DFT results

crystal, space group, functional, formation energy per atom [eV per atom], measured
rock salt LaSb, -, r²SCAN+D4, -1.53, "formation enthalpy -261.1 kJ/mol, or -1.353 eV/atom (300 K, direct-reaction isoperibol calorimetry)"
β-GaS, P63/mmc, rVV10, -0.67, formation enthalpy -196 kJ/mol
BSb, F-43m, RPBE, 0.35, -
cotunnite-type PbBr₂, "Pnma, no. 62", PBE+D3, -0.92, "formation enthalpy -279 kJ/mol, or -0.963 eV per atom"
α-KHF2, I4/mcm, r²SCAN+D3, -2.46, formation enthalpy -928 kJ/mol (tetragonal)
Li2Pt3B, P4332, r2SCAN, -0.60, -
BaCu2GeS4, P3121, HSE06, -0.98, -
CaI2, P-3m1, HSEsol, -1.81, "formation enthalpy -1.843 eV/atom (single crystal, 298 K)"
CsHoZnTe₃, "Cmcm, no. 63", r²SCANh, -1.36, -
RhSi, "P2₁/c, no. 14", BLYP, -0.56, RhSi (P213): formation enthalpy -122.17 kJ/mol
ThOSe, "P4/nmm, no. 129", r²SCAN+rVV10, -3.27, -
rock-salt VN, Fm-3m, vdW-DF-cx, -1.21, formation enthalpy -217.2 kJ/mol (298 K)